{"compound": "monoclinic GeSi2N4", "space_group": "P21/m", "system": "biaxially strained by +1% in the (001) plane", "method": "vdW-DF", "effective mass of electrons [m_0]": 0.50}
{"compound": "orthorhombic NiPdGeSi", "space_group": "Pmn21", "method": "r²SCAN", "remark": "doubtful: it includes the strain energy of another functional's geometry", "ΔHf [eV per atom]": -0.36}
{"compound": "cubic OsMn3Sc11", "space_group": "Fm-3m", "method": "GGA-PBE", "unit cell dimension a [Å]": 13.49}
{"compound": "cubic WO3", "system": "biaxially strained by -1% in the (001) plane", "lab value": "unstrained WO3 (P21/c): volume = 13.24 Å³/atom (diffraction)", "method": "r²SCAN", "average volume per atom [Å³/atom]": 13.5}
{"compound": "Sc2PtCdZn2", "space_group": "Amm2", "system": "+3.6% shear strain between [100] and [010]", "method": "GGA-PBEsol", "avg. NN distance rNN [Å]": 2.673, "minimum first-shell distance around Zn [Å]": 2.557, "largest Zn–ligand distance in the first coordination shell [Å]": 3.197}
{"compound": "tetragonal HfSrO3", "space_group": "P4/mbm", "system": "biaxially strained by -3% in the (110) plane", "method": "GGA-PBEsol", "(110) out-of-plane strain [%]": 1.675}
{"compound": "YSeH", "space_group": "P-6m2", "system": "+2.4% uniaxial strain along [11-20], other dimensions held", "method": "GGA-PBEsol", "avg. NN distance rNN [Å]": 2.431, "minimum first-shell distance around H [Å]": 2.195, "largest H–ligand distance in the first coordination shell [Å]": 2.224}
{"compound": "monoclinic Hf3Si3N8", "space_group": "C2", "system": "under 5 GPa", "method": "MACE-MPA-0+D3(BJ) (machine-learned potential)", "average volume per atom [Å³/atom]": 11.2}
{"compound": "triclinic SiGe3N4O2", "space_group": "P1", "method": "MACE-MPA-0+D3(BJ) (machine-learned potential)", "bulk modulus K [GPa]": 90}
{"compound": "monoclinic Ni2Ti2TaSi3", "space_group": "Pm", "method": "LAK", "average volume per atom [Å³/atom]": 14.3}
{"compound": "cubic Os2Co2O7", "space_group": "Fd-3m", "method": "PBE+U", "net magnetic moment μ [μB per atom]": 0.36}
{"compound": "Os6GeAs", "space_group": "R-3m", "method": "GGA-PBE", "remark": "doubtful: it includes the strain energy of another functional's geometry", "ΔHf [eV per atom]": 0.67}
{"compound": "triclinic Pb4AsTe2Br", "space_group": "P1", "system": "ordered, space group P1", "method": "PET-OMAD-S (machine-learned potential)", "VRH shear modulus G [GPa]": 17.41, "modulus of elasticity (Hill average) [GPa]": 45.08, "highest phonon frequency at q = 0 for the cell used in the calculation [cm-1]": 135.5, "total-energy difference E − E(ordered C2/m) [meV atom⁻¹]": -1.682}
{"compound": "zinc blende GaN", "space_group": "F-43m", "lab value": "GaN (wurtzite, P63mc): bulk modulus = 207 GPa (single crystal, X-ray diffraction)", "method": "GGA-PBE", "bulk modulus K [GPa]": 171}
{"compound": "trigonal Se", "space_group": "P3121", "system": "at 1 GPa", "method": "LAK", "remark": "doubtful: it includes the strain energy of another functional's geometry", "relative enthalpy ΔH vs. the C2/m polymorph [meV atom⁻¹]": -348.1}
{"compound": "ZrW3C2", "space_group": "P63/mmc", "method": "SevenNet-0 (machine-learned potential)", "VRH shear modulus G [GPa]": 42.25, "modulus of elasticity (Hill average) [GPa]": 118.7, "elastic modulus C11 [GPa]": 234.6, "elastic modulus C12 [GPa]": 164.8, "elastic modulus C13 [GPa]": 205.2, "elastic modulus C33 [GPa]": 325.1}
{"compound": "cubic Nb", "space_group": "Fm-3m", "method": "GGA-PBE", "remark": "doubtful: the cell is unstable against strain in DFT", "elastic modulus C11 [GPa]": -18.53, "elastic modulus C12 [GPa]": 255.5, "elastic modulus C44 [GPa]": -51.55}
{"compound": "Hf2Zr3TiN6", "space_group": "P3m1", "system": "-1.2% biaxial strain in the (0001) plane", "method": "PET-OMAD-S (machine-learned potential)", "average volume per atom [Å³/atom]": 11.1}
{"compound": "orthorhombic FeCaB3O7", "space_group": "Cmme", "method": "PBE+U", "largest local spin magnetic moment μ_spin [μ_B]": 4.300}
{"compound": "tetragonal NbBiBa2O6", "space_group": "P4/mmm", "system": "under 7.5 GPa", "method": "r2SCAN+D3(BJ)-ATM", "average volume per atom [Å³/atom]": 14.9}
{"compound": "rhombohedral Ag6AsPS6", "space_group": "R3", "method": "r²SCAN", "unit cell dimension a [Å]": 10.59, "c-axis lattice parameter [Å]": 9.251, "calculated density [g/cm^3]": 5.238, "avg. NN distance rNN [Å]": 2.308, "minimum first-shell distance around As [Å]": 2.283, "largest As–ligand distance in the first coordination shell [Å]": 2.283}
{"compound": "monoclinic PdPt3GeSi3", "space_group": "Pm", "method": "GGA-PBE", "average volume per atom [Å³/atom]": 15.8}
{"compound": "trigonal SnSi5", "space_group": "P31m", "method": "GGA-PBE", "remark": "without LO-TO splitting", "highest optical phonon frequency at Γ [cm-1]": 489}
{"compound": "monoclinic Al3GaN4", "space_group": "C2/m", "method": "GGA-PBEsol", "average volume per atom [Å³/atom]": 10.1}